{"formula": "SnTaNbTe6 (tin tantalum niobium telluride)", "sg": "No. 8", "xc": "DFT-HSE06", "remark": "doubtful", "electronic DOS in a window of about ±0.2 eV centered on the Fermi energy [states/eV per atom]": 0.344}
{"formula": "CoNiSi2", "sg": "Pmc21", "case": "-0.5% biaxial strain in the (001) plane", "xc": "DFT-r2SCAN", "longest Si–neighbour distance in the first coordination sphere [Å]": 2.586, "lattice strain perpendicular to the (001) planes [%]": 0.396}
{"formula": "TaSe2 (tantalum selenide)", "sg": "No. 42", "xc": "r2SCAN+D3(BJ)", "average volume per atom [Å3/atom]": 22.4, "observed": "TaSe2 (P63/mmc): volume = 21.75 Å³/atom (diffraction)"}
{"formula": "NiAgB2Br8", "sg": "No. 164", "xc": "MGGAC", "theoretical band-gap energy [eV]": 0.00}
{"formula": "Ta-Ru-Co compound TaRuCo2", "sg": "No. 123", "case": "uniaxial strain ε = +1.2% along [100]", "xc": "DFT-PBEsol", "theoretical band-gap energy [eV]": 0.00}
{"formula": "Ti2Mo3", "sg": "R-3m", "xc": "DFT (LDA)", "electronic DOS in a window of about ±0.2 eV centered on the Fermi energy [states/eV per atom]": 0.911}
{"formula": "LiAgPbN2 (lithium silver lead nitride)", "sg": "No. 115", "xc": "DFT-PBEsol", "lattice parameter a [Å]": 3.836, "c lattice constant [Å]": 5.021, "crystal density [g cm⁻³]": 7.865, "mean NN distance [Å]": 2.253}
{"formula": "C2Si3", "sg": "Imma", "xc": "LAK", "theoretical band-gap energy [eV]": 0.00}
{"formula": "Ag2Ta2Se5S", "sg": "No. 8", "case": "uniaxial strain ε = +1% along [010]", "xc": "DFT-PBEsol", "electronic DOS in a window of about ±0.2 eV centered on the Fermi energy [states/eV per atom]": 0.069, "strain energy [meV/atom]": 0.545, "σ_uniaxial (tensile > 0) [GPa]": 1.105}
{"formula": "CO2", "sg": "P6222", "xc": "TASK", "m_e* [m0]": 1.21}
{"formula": "ScGa2AlN4 (scandium gallium aluminum nitride)", "sg": "No. 6", "case": "applied [100]–[010] shear of +2.25%", "xc": "DFT (LDA)", "remark": "doubtful", "hole conductivity effective mass (directional harmonic mean) [m0]": 0.696}
{"formula": "SiO2", "sg": "P6322", "case": "-1.6% uniaxial strain along [0001]", "xc": "non-SCC DFTB (tight binding)", "strain energy [meV/atom]": 2.674, "σ_uniaxial (tensile > 0) [GPa]": -3.595}
{"formula": "PtSnMoSe6 (platinum tin molybdenum selenide)", "sg": "No. 156", "xc": "PBEsol+DMFT", "largest paramagnetic-state d-shell local moment at long times [μ_B]": 0.578, "largest instantaneous d-electron local moment [μ_B]": 1.983, "m*/m_band": 1.469}
{"formula": "rhombohedral S", "case": "(0001) plane strained biaxially by +2.25%", "xc": "DFT (LDA)", "hole conductivity effective mass (directional harmonic mean) [m0]": 1.932, "strain energy [meV/atom]": 3.088, "⟨σ_∥⟩ (tension positive) [GPa]": 1.095}
{"formula": "Ti-Bi compound TiBi", "sg": "No. 194", "case": "NiAs-type before relaxation", "xc": "DFT-HSE06", "theoretical band-gap energy [eV]": 0.00}
{"formula": "Ba2OTe", "sg": "No. 129", "case": "(001) plane strained biaxially by -1%", "xc": "DFT-HSE06", "lowest photon energy hν with α ≥ 10 μm⁻¹ [eV]": 3.678, "589 nm reflectivity [%]": 15.46, "real part of the complex refractive index at 589 nm": 2.296, "k (589 nm)": 0.000, "real part of the complex refractive index at 193 nm": 1.913, "k (193 nm)": 1.436}
{"formula": "Nb-W-Fe compound Nb3WFe2", "sg": "No. 123", "xc": "MACE-MPA-0 (machine-learned potential)", "polycrystalline shear modulus in the Voigt-Reuss-Hill approximation [GPa]": 66.69, "VRH Young's modulus [GPa]": 181.0, "elastic stiffness coefficient c11 [GPa]": 352.3, "elastic stiffness coefficient c12 [GPa]": 156.0, "elastic stiffness coefficient c13 [GPa]": 144.3, "elastic stiffness coefficient c33 [GPa]": 306.4}
{"formula": "HfNb2N", "sg": "P4/nmm", "xc": "DFT-r2SCAN", "formation energy per atom [eV atom⁻¹]": -0.90}
{"formula": "TiFeCo4", "sg": "F-43m", "xc": "r2SCAN-L", "remark": "doubtful", "electronic DOS in a window of about ±0.2 eV centered on the Fermi energy [states/eV per atom]": 1.040, "electron spin polarization in an energy window around E_F [%]": -66.70, "maximum site-projected spin moment [μ_B]": 2.861}
{"formula": "In5P2Bi2Sb", "sg": "No. 5", "case": "(001) plane strained biaxially by +1.5%", "xc": "DFT-PBEsol", "average volume per atom [Å3/atom]": 31.9}
{"formula": "VPt3Se6Te2", "sg": "No. 156", "case": "uniaxial strain ε = +2% along [11-20]", "xc": "r2SCAN+D3(BJ)", "magnetization M [μ_B/atom]": 0.13}
{"formula": "BiP (bismuth phosphide)", "sg": "No. 62", "case": "under 0.5 GPa", "xc": "DFT-PBEsol", "theoretical band-gap energy [eV]": 0.00}
{"formula": "alpha-MnMoO4-type CrVO4", "sg": "C2/m", "case": "at 3 GPa", "xc": "PBEsol+DMFT", "largest paramagnetic-state d-shell local moment at long times [μ_B]": 2.858, "largest instantaneous d-electron local moment [μ_B]": 3.022}
{"formula": "LiScPdGe", "sg": "P-43m", "case": "-1% biaxial strain in the (111) plane", "xc": "DFT-r2SCAN", "strain energy [meV/atom]": 1.534, "⟨σ_∥⟩ (tension positive) [GPa]": -1.446}
{"formula": "B2 BaO", "xc": "DFT-PBEsol", "formation energy per atom [eV atom⁻¹]": -2.31, "observed": "BaO (rock-salt, Fm-3m): formation enthalpy = -133.4 kcal/mol, or -2.892 eV/atom (298 K)"}
{"formula": "C8H18N2O4", "sg": "C2/m", "case": "at 2 GPa", "xc": "HSE06+D3(BJ)", "remark": "doubtful", "hole conductivity effective mass (directional harmonic mean) [m0]": 3.262}
{"formula": "Hf2TaV3C4 (hafnium tantalum vanadium carbide)", "sg": "No. 164", "xc": "DFT-r2SCAN", "crystal density [g cm⁻³]": 9.722, "mean NN distance [Å]": 2.121, "lattice parameter a [Å]": 3.124, "c lattice constant [Å]": 14.93, "mean Hf-site bond distance (CN = 3) [Å]": 2.171}
{"formula": "HfZrSn2O8", "sg": "Pm", "xc": "MS2", "remark": "doubtful", "hole conductivity effective mass (directional harmonic mean) [m0]": 4.763}
{"formula": "RbCdCl2Br", "sg": "No. 123", "case": "uniaxial strain ε = +1% along [001]", "xc": "DFT-PBEsol", "strain energy [meV/atom]": 0.328, "σ_uniaxial (tensile > 0) [GPa]": 0.487}
{"formula": "Ti-Rh-Al compound TiRh2Al5", "sg": "No. 8", "xc": "DFT-HSE06", "electronic DOS in a window of about ±0.2 eV centered on the Fermi energy [states/eV per atom]": 0.375}
{"formula": "CsHg2GaTe4 (cesium mercury gallium telluride)", "sg": "No. 23", "xc": "DFT-r2SCAN", "theoretical band-gap energy [eV]": 1.52}
{"formula": "Sn3Cd3S2Te4", "sg": "No. 6", "xc": "DFT-PBEsol", "electronic DOS in a window of about ±0.4 eV centered on the Fermi energy [states/eV per atom]": 0.191}